crystal, symmetry, case, method, V/N [Å³ per atom], measured
K2PdF6, Fm-3m, -, SCAN+rVV10, 15, K2PdF6 (P-3m1): volume = 14.68 Å³/atom (diffraction)
NbNi7, Fm-3m, -, DFT-PBEsol, 11, -
MgAlInHfO6, R3, -, DFT-r2SCAN, 11, -
MgLaIrGe2, C2, -, DFT-r2SCAN, 20, -
SrB2MnO6, R-3, spins parallel, vdW-DF2, 11, -
Li2HSbS4, P1, -, DFT-r2SCAN, 21, -
FeS, P63/mmc, -, SevenNet-0 (machine-learned potential), 12, FeS (P-62c): volume = 15.09 Å³/atom (diffraction)
CrMoO6, P4/mmm, at 5 GPa, DFT (LDA), 12, -
CuInC4N4, P-43m, -, LAK, 23, -
δ-GaSe, P63mc, -, r2SCAN+D3(BJ), 24, volume = 24.41 Å³/atom (diffraction)
BaCaHg2As2, P-3m1, -, DFT-r2SCAN, 27, -
Sr2ZrHfO6, P21/c, -, DFT-PBEsol, 14, -
Sn4Ta4TeSe3, I4mm, -, r2SCAN+rVV10+SOC, 23, -
Ca2MgGeN, P4/mmm, -, SevenNet-l3i5 (machine-learned potential), 20, -
TaCuSi, P63/mmc, -, OFR2, 14, -
W3Ti2Si2C7, R3m, -2% uniaxial strain along [0001], PET-OMat-S (machine-learned potential), 12, -
HfZrTi2S4Se4, C2/m, -, rVV10, 23, -
Ni3Ag2In, C2, -, DFT (LDA), 14, -
CdZn5Se4Te2, P31m, +1.6% biaxial strain in the (0001) plane, PET-MAD-S 1.6+D3(BJ) (machine-learned potential), 26, -
ordered Ge0.125Si0.875, Cm, +0.8% biaxial strain in the (010) plane, GFN1-xTB (tight binding), 23, -
Al2SSe2, I41md, at 2 GPa, DFT-PBEsol, 25, -
Mg3Nb6O11, P-3m1, -0.75% biaxial strain in the (10-10) plane, DFT-r2SCAN, 12, unstrained Mg3Nb6O11 (P-3m1): volume = 11.80 Å³/atom (diffraction)
Ti4Co3Ni, Amm2, -, PET-OMat-S (machine-learned potential), 13, -
Hf2Zr2N3, R3m, -1.6% uniaxial strain along [0001], DFT-r2SCAN, 13, -
Cd4GeSiO8, P2/m, -, DFT-r2SCAN, 11, -
TiNi4Au, F-43m, -, OFR2, 12, -
Ir7Sn, Fm-3m, -, DFT-r2SCAN, 15, -
Zr8Co3Cu, C222, -0.5% biaxial strain in the (010) plane, DFT-PBEsol, 18, -
Ni2SiS4, Fd-3m, -, DFT-r2SCAN, 16, -
Ga6Al2Se5S3, P3m1, -1.5% biaxial strain in the (0001) plane, rev-vdW-DF2, 23, -
Cu6Ga, R-3m, -, DFT-PBEsol, 12, -
HfW2Se8, P-3m1, -, HSE06+D3, 30, -